DFT results

Q: What does HSE06 give for a neutral W-on-Co antisite defect (W_Co) in PtCoW (Imm2) (27-atom cell)?
A: The density of states within about 0.4 eV of the Fermi level is 0.519 states/eV per atom.

Task: estimate the r2SCAN result for MgPtPdGe (F-43m).
Answer: density of states within about 0.4 eV of the Fermi level 0.431 states/eV per atom

Task: estimate the r2SCAN+rVV10 result for the neutral B interstitial (Bᵢ) in Pb₂Pd₃Te₂ (Pmmn) (28-atom cell).
Answer: density of states within about 0.4 eV of the Fermi level 0.321 states/eV per atom

Q: What does HSEsol give for Sc9Bi3CN2 (P-3m1)?
A: The density of states within about 0.4 eV of the Fermi level is 0.599 states/eV per atom and the energy of mixing from Sc3BiN and Sc3BiC in the Pm-3m structure is -2.831 meV/atom.

Task: estimate the PBEsol result for a neutral Ti-on-Si antisite (next to 4 Si, 2 Ta and 2 Ti) in ZrTiTa2Si8 (Amm2) (36-atom cell) (remark: doubtful: it relaxed to a cell whose proportions differ from the given one's by over 8%).
Answer: density of states within about 0.4 eV of the Fermi level 0.427 states/eV per atom

Q: What does r2SCAN give for a substitutional Os impurity at the Fe site (Os_Fe) in Fe₄MnSc (F4̄3m) (1 in 16)?
A: The density of states within about 0.4 eV of the Fermi level is 0.996 states/eV per atom, the spin polarisation near the Fermi level is -40.40 %, the net spin moment of the cell is 46.98 μB and the largest spin moment on one atom is 3.793 μB.

Q: What does BLYP give for Sc₄SbTeSe₂ (P2/m)?
A: The density of states within about 0.4 eV of the Fermi level is 0.592 states/eV per atom.

Q: What does HSE12s give for a neutral Ag-on-Cu antisite defect (Ag_Cu) in Cu₂Ag₅ (C2/m) (35-atom cell)?
A: The density of states within about 0.4 eV of the Fermi level is 0.237 states/eV per atom.

Q: What does r2SCAN+SOC give for Hf substituting for Nb (8-fold site) in Nb5W4 (I4/mmm) (1 in 15)?
A: The density of states within about 0.4 eV of the Fermi level is 0.821 states/eV per atom.

Task: estimate the r2SCAN result for a substitutional Ag impurity at the Mn site (Ag_Mn) in Heusler SnCo₂Mn (25% Ag).
Answer: density of states within about 0.4 eV of the Fermi level 0.519 states/eV per atom, spin polarisation near the Fermi level -23.72 %, net spin moment of the cell 19.63 μB and largest spin moment on one atom 3.603 μB

Q: What does PBEsol give for a substitutional W impurity at the Mo site (W_Mo) in A15 Mo₃Ge (Pm3̄n) (1 in 24)?
A: The density of states within about 0.4 eV of the Fermi level is 0.500 states/eV per atom.

Task: estimate the PBEsol result for a neutral vacant Ru site (Va_Ru) (site 1 of 3) in Ru₃W₃NbTa₅ (Pm) (24-atom cell) (remark: doubtful: the average over energy may be far from the value at the Fermi level itself, and can even change the other way).
Answer: density of states within about 0.4 eV of the Fermi level 0.502 states/eV per atom

Task: estimate the r2SCAN+rVV10+SOC result for Ru substituting for Sn in fluorite-type PtSn2 (Fm-3m) (1 in 16).
Answer: density of states within about 0.4 eV of the Fermi level 0.418 states/eV per atom

Q: What does optB88-vdW give for a neutral Ti vacancy (10-fold site) in Ti2RhNiSb2 (R3m) (24-atom cell)?
A: The density of states within about 0.4 eV of the Fermi level is 0.137 states/eV per atom.

Q: What does r2SCAN give for TaTiZrGe₂ (Cmmm)?
A: The density of states within about 0.4 eV of the Fermi level is 0.468 states/eV per atom, the shear modulus (Hill average) is 96.99 GPa, the Young's modulus (Hill average) is 241.6 GPa, the energy of mixing from Ti2TaGe2 and Zr2TaGe2 in the P4/mbm structure is 22.30 meV/atom, the Poisson's ratio (Hill average) is 0.245 and the longitudinal speed of sound in a polycrystal is 5.665 km/s.

Task: estimate the PBEsol result for AlB2-type CrB2 (P6/mmm).
Answer: density of states within about 0.4 eV of the Fermi level 0.744 states/eV per atom, spin polarisation near the Fermi level 44.09 % and largest spin moment on one atom 0.607 μB
In experiments on CrB2 (P6/mmm), the ordered moment is 0.5 μB (hexagonal C32 (AlB2-type), single crystal, for Cr, neutron scattering).

Q: What does r2SCAN give for V4Cr2Mn3 (P-3m1)?
A: The density of states within about 0.4 eV of the Fermi level is 0.650 states/eV per atom.

Q: What does HSEsol give for Mo substituting for Ta in TaNb4 (I4/m) (1 in 5)?
A: The density of states within about 0.4 eV of the Fermi level is 1.102 states/eV per atom.

Q: What does PBEsol give for a neutral vacant Ni site (Va_Ni) (site 1 of 4) in Ni₈Pt₃Nb (P3m1) (36-atom cell)?
A: The density of states within about 0.4 eV of the Fermi level is 1.361 states/eV per atom, the spin polarisation near the Fermi level is -26.04 %, the net spin moment of the cell is 8.524 μB and the largest spin moment on one atom is 0.579 μB.

Q: What does optPBE-vdW give for a neutral vacant Au site (Va_Au) (site 2 of 3) in AlAu₅Pd₆ (Immm) (24-atom cell)?
A: The density of states within about 0.4 eV of the Fermi level is 0.481 states/eV per atom.

Q: What does PBEsol give for a neutral vacant La site (Va_La) (17-fold site) in La₅Si₃O (Fmmm) (36-atom cell)?
A: The density of states within about 0.4 eV of the Fermi level is 0.714 states/eV per atom.

Q: What does HSE06 give for a substitutional Nb impurity at the Hf site (Nb_Hf) (site 2 of 2) in WZr₂Hf₂C₅ (R3m) (1 in 6) (remark: doubtful: the cells may differ in a second way, such as a distortion that only some of them made, so their differences needn't come from the stated change)?
A: The density of states within about 0.4 eV of the Fermi level is 0.118 states/eV per atom.

Task: estimate the r2SCAN result for Zn substituting for Mo in A15 Mo3Al (Pm-3n) (1 in 24).
Answer: density of states within about 0.4 eV of the Fermi level 0.495 states/eV per atom

Task: estimate the HISS result for WGe2 (I4/mmm).
Answer: density of states within about 0.4 eV of the Fermi level 0.123 states/eV per atom

Q: What does GFN1-xTB (tight binding) give for a substitutional Sb impurity at the Ge site (Sb_Ge) (site 3 of 4) in GeSiC (P1) (1 in 8) (remark: doubtful: it relaxed to a cell whose proportions differ from the given one's by over 8%)?
A: The density of states within about 0.4 eV of the Fermi level is 0.225 states/eV per atom.

Q: What does MS-B86bl give for AlSc₅Mg₄ (P4/mmm)?
A: The density of states within about 0.4 eV of the Fermi level is 0.877 states/eV per atom.

Task: estimate the r2SCAN+rVV10 result for Ir₂LaMg₄ (P4₂/mnm).
Answer: density of states within about 0.4 eV of the Fermi level 0.391 states/eV per atom

Q: What does rev-vdW-DF2 give for a neutral Si-on-Cu antisite in BaCuSi (P213) (24-atom cell)?
A: The density of states within about 0.4 eV of the Fermi level is 0.533 states/eV per atom.

Q: What does SG4 give for CsPd2F5 (C2/c)?
A: The density of states within about 0.4 eV of the Fermi level is 0.537 states/eV per atom.

Q: What does rev-vdW-DF2 give for Bi₈SeS₅ (C2/m)?
A: The density of states within about 0.4 eV of the Fermi level is 0.211 states/eV per atom and the energy of mixing from Bi4Se3 and Bi4S3 in the R-3m structure is 7.812 meV/atom.

Task: estimate the HSE06 result for a neutral C vacancy (site 1 of 2) in Ti4C3O (Cmmm) (32-atom cell).
Answer: density of states within about 0.4 eV of the Fermi level 0.268 states/eV per atom

Task: estimate the r2SCAN result for Mo₁₀Si₅P (I422).
Answer: density of states within about 0.4 eV of the Fermi level 0.666 states/eV per atom